Computed values

* Hf2TaMn3 (P63/mmc): GGA-PBEsol largest atom-resolved magnetic moment 1.01 μ_B, magnetic polarization J 0.00 T, absolute value of the spin polarization at E_F 0.00 %, energy gain of the FM state over the most stable alternative spin configuration -8 meV per magnetic atom
* orthorhombic Ba2YInSe5 (Cmc21): r²SCAN+rVV10 volume per atom 29.7 Å³ per atom; vs expt.: volume 29.37 Å³/atom (153 K, diffraction)
* calcite CaCO3: an optimally tuned hybrid calculated energy gap 9.28 eV
* TiSnO4 (I41md), no spin: r²SCAN mass per unit volume 5.66 g cm⁻³, E_coh 5.77 eV per atom
* trigonal Ba3Ti3O6(BO3)2 (P31m): r²SCAN (remark: with a line 92% as strong at 339 cm⁻¹) dominant Raman peak position (120–400 cm⁻¹ window) 226 cm^-1
* MgIrBr6 (C2), (101) surface: r²SCAN specific surface energy 0.14 J/m^2
* thortveitite (Sc2Si2O7), temperature: 300: HSE κ_L along the highest-κ_L direction (BTE, HSE06, 300 K) 11.64 W/m·K, direction-averaged LTC in the isotopically pure limit at 300 K (phonon BTE at the HSE06 level) 10.50 W/m·K, four-phonon scattering fraction for heat-carrying phonons at 300 K (BTE, HSE06) 12.0 %, phonon mean free path at which the normalized cumulative κ_L reaches 0.5 (BTE with HSE06, T = 300 K) 43.2 nm, a-axis lattice thermal conductivity at 300 K (BTE, HSE06) 10.25 W/m·K, lattice contribution to the thermal conductivity along b at 300 K (Boltzmann transport, HSE06 hybrid functional) 9.64 W/m·K; vs expt.: thermal conductivity 9.3 W/(m K) (polycrystal, 295 K, steady-state thermoreflectance)
* orthorhombic TaMoBeB (Amm2): r²SCAN bulk modulus 265 GPa
* orthorhombic NaInSn2 (P212121): strained cells' levels (r²SCAN, without spin-orbit coupling) deformation potential E_def of the valence band 1.5 eV
* hexagonal SrPd3Zn2 (11-21) surface (P6/mmm): r²SCAN work function φ 3.74 eV
* orthorhombic Zn3SeS2 (Fdd2): Boltzmann equation in r²SCAN+rVV10 r2SCAN Boltzmann-equation mean phonon linewidth relative to frequency at 300 K 1.33 %, direction-averaged lattice contribution to the thermal conductivity at 300 K from Boltzmann transport theory at the r2SCAN level 16.05 W/m·K
* monoclinic BaSn2Bi (Cm): r²SCAN E_f -0.50 eV per atom